| formula | symmetry | functional | result | measured |
|---|---|---|---|---|
| LiW2N4H3 | P3m1 | HSE06 with spin-orbit coupling | spin splitting at the bottom of the conduction band with the HSE06 hybrid functional 45 meV; E$_{g}$ (HSE06+SOC) 1.41 eV; HSE06 spin splitting at the valence band maximum 0.000 meV; HSE06 valence-band-edge Rashba constant 0.02 eV Å; offset of the smallest direct gap above the band gap from the HSE06 hybrid functional with spin-orbit interaction 0.08 eV; valley splitting at the valence band maximum (HSE06) 0.000 meV | - |
| Bi$_{3}$TeCl$_{7}$ | No. 156 | HSE06 with spin-orbit coupling | spin splitting at the bottom of the conduction band with the HSE06 hybrid functional 0.000 meV; E$_{g}$ (HSE06+SOC) 2.10 eV; HSE06 spin splitting at the valence band maximum 222 meV; Rashba parameter at the conduction band minimum (HSE06) 0.00 eV Å; offset of the smallest direct gap above the band gap from the HSE06 hybrid functional with spin-orbit interaction 0.41 eV; valley splitting at the valence band maximum (HSE06) 222 meV | - |
| La2GeI2 | P-3m1 | HSE06 with spin-orbit coupling | spin splitting at the bottom of the conduction band with the HSE06 hybrid functional 0.000 meV; E$_{g}$ (HSE06+SOC) 0.44 eV; HSE06 spin splitting at the valence band maximum 0.000 meV; linear spin-splitting coefficient at the conduction band minimum (HSE06) 0.00 eV Å; HSE06 valence-band-edge Rashba constant 0.00 eV Å; offset of the smallest direct gap above the band gap from the HSE06 hybrid functional with spin-orbit interaction 0.17 eV | - |
| Li$_{2}$BaGeSe$_{4}$ | No. 121 | HSE06 with spin-orbit coupling | spin splitting at the bottom of the conduction band with the HSE06 hybrid functional 0.000 meV; E$_{g}$ (HSE06+SOC) 2.29 eV; HSE06 share of the spin texture along one axis near the VBM 50 %; HSE06 spin splitting at the valence band maximum 3 meV; Rashba parameter at the conduction band minimum (HSE06) 0.04 eV Å; HSE06 valence-band-edge Rashba constant 0.13 eV Å | band gap = 2.4 eV (powder) |
| PbHg$_{2}$SeS$_{2}$ | No. 160 | HSE06 with spin-orbit coupling | spin splitting at the bottom of the conduction band with the HSE06 hybrid functional 0.000 meV; E$_{g}$ (HSE06+SOC) 1.03 eV; HSE06 spin splitting at the valence band maximum 91 meV; Rashba parameter at the conduction band minimum (HSE06) 0.04 eV Å; offset of the smallest direct gap above the band gap from the HSE06 hybrid functional with spin-orbit interaction 0.17 eV; valley splitting at the valence band maximum (HSE06) 91 meV | - |
| TlSbO$_{2}$ | No. 99 | HSE06 with spin-orbit coupling | spin splitting at the bottom of the conduction band with the HSE06 hybrid functional 0.000 meV; E$_{g}$ (HSE06+SOC) 2.19 eV; HSE06 spin splitting at the valence band maximum 37 meV; Rashba parameter at the conduction band minimum (HSE06) 0.02 eV Å; offset of the smallest direct gap above the band gap from the HSE06 hybrid functional with spin-orbit interaction 0.56 eV; valley splitting at the valence band maximum (HSE06) 37 meV | - |
| BaAg$_{2}$SnS$_{4}$ (barium silver tin sulfide) | No. 23 | HSE06 with spin-orbit coupling | spin splitting at the bottom of the conduction band with the HSE06 hybrid functional 0.000 meV; E$_{g}$ (HSE06+SOC) 1.39 eV; HSE06 spin splitting at the valence band maximum 0.000 meV; Rashba parameter at the conduction band minimum (HSE06) 0.01 eV Å; HSE06 valence-band-edge Rashba constant 0.04 eV Å; offset of the smallest direct gap above the band gap from the HSE06 hybrid functional with spin-orbit interaction 0.55 eV | band gap = 1.77 eV (powder, UV-Vis-NIR diffuse reflectance) |
| Ba$_{2}$IrH$_{5}$ (barium iridium hydride) | No. 107 | HSE06 with spin-orbit coupling | spin splitting at the bottom of the conduction band with the HSE06 hybrid functional 0.000 meV; E$_{g}$ (HSE06+SOC) 0.79 eV; HSE06 spin splitting at the valence band maximum 54 meV; offset of the smallest direct gap above the band gap from the HSE06 hybrid functional with spin-orbit interaction 0.00 eV; valley splitting at the valence band maximum (HSE06) 54 meV | - |
| InAlAs$_{2}$ (indium aluminum arsenide) | No. 160 | HSE06 with spin-orbit coupling | spin splitting at the bottom of the conduction band with the HSE06 hybrid functional 0.000 meV; E$_{g}$ (HSE06+SOC) 1.14 eV; HSE06 spin splitting at the valence band maximum 0.000 meV; HSE06 valence-band split-off gap Δ$_{so}$ 0.363 eV; Rashba parameter at the conduction band minimum (HSE06) 0.02 eV Å; HSE06 valence-band-edge Rashba constant 0.01 eV Å | - |
| ScHBrF | No. 36 | HSE06 with spin-orbit coupling | spin splitting at the bottom of the conduction band with the HSE06 hybrid functional 0.000 meV; E$_{g}$ (HSE06+SOC) 4.35 eV; HSE06 spin splitting at the valence band maximum 2 meV; Rashba parameter at the conduction band minimum (HSE06) 0.01 eV Å; offset of the smallest direct gap above the band gap from the HSE06 hybrid functional with spin-orbit interaction 0.04 eV; valley splitting at the valence band maximum (HSE06) 0.000 meV | - |
| AgBiP$_{2}$S$_{6}$ | No. 5 | HSE06 with spin-orbit coupling | spin splitting at the bottom of the conduction band with the HSE06 hybrid functional 545 meV; E$_{g}$ (HSE06+SOC) 2.06 eV; HSE06 spin splitting at the valence band maximum 14 meV; offset of the smallest direct gap above the band gap from the HSE06 hybrid functional with spin-orbit interaction 0.15 eV; valley splitting at the valence band maximum (HSE06) 14 meV | AgBiP2S6 (P-1): band gap = 1.7 eV (powder, 295 K, diffuse reflectance) |
| α-CdP$_{2}$ | - | HSE06 with spin-orbit coupling | spin splitting at the bottom of the conduction band with the HSE06 hybrid functional 12 meV; E$_{g}$ (HSE06+SOC) 2.11 eV; HSE06 spin splitting at the valence band maximum 0.000 meV; offset of the smallest direct gap above the band gap from the HSE06 hybrid functional with spin-orbit interaction 0.46 eV; valley splitting at the valence band maximum (HSE06) 0.000 meV | CdP2 (P43212): band gap = 2.02 eV (single crystal, 293 K) |
| RbZn$_{2}$SbTe | No. 107 | HSE06 with spin-orbit coupling | spin splitting at the bottom of the conduction band with the HSE06 hybrid functional 0.000 meV; E$_{g}$ (HSE06+SOC) 0.62 eV; HSE06 spin splitting at the valence band maximum 0.000 meV; Rashba parameter at the conduction band minimum (HSE06) 0.03 eV Å; HSE06 valence-band-edge Rashba constant 0.07 eV Å; offset of the smallest direct gap above the band gap from the HSE06 hybrid functional with spin-orbit interaction 0.02 eV | - |
| CdZr(AsO$_{4}$)$_{2}$ | No. 119 | HSE06 with spin-orbit coupling | spin splitting at the bottom of the conduction band with the HSE06 hybrid functional 0.000 meV; E$_{g}$ (HSE06+SOC) 5.29 eV; HSE06 spin splitting at the valence band maximum 1 meV; Rashba parameter at the conduction band minimum (HSE06) 0.01 eV Å; HSE06 valence-band-edge Rashba constant 0.04 eV Å; offset of the smallest direct gap above the band gap from the HSE06 hybrid functional with spin-orbit interaction 0.27 eV | - |
| RbZn$_{2}$AsTe | No. 156 | HSE06 with spin-orbit coupling | spin splitting at the bottom of the conduction band with the HSE06 hybrid functional 0.000 meV; E$_{g}$ (HSE06+SOC) 1.16 eV; HSE06 spin splitting at the valence band maximum 0.000 meV; Rashba parameter at the conduction band minimum (HSE06) 0.05 eV Å; HSE06 valence-band-edge Rashba constant 0.00 eV Å; offset of the smallest direct gap above the band gap from the HSE06 hybrid functional with spin-orbit interaction 0.00 eV | - |
| NH$_{4}$GaF$_{4}$ | No. 140 | HSE06 with spin-orbit coupling | spin splitting at the bottom of the conduction band with the HSE06 hybrid functional 0.000 meV; E$_{g}$ (HSE06+SOC) 7.81 eV; HSE06 spin splitting at the valence band maximum 0.000 meV; Rashba parameter at the conduction band minimum (HSE06) 0.00 eV Å; HSE06 valence-band-edge Rashba constant 0.00 eV Å; offset of the smallest direct gap above the band gap from the HSE06 hybrid functional with spin-orbit interaction 0.00 eV | - |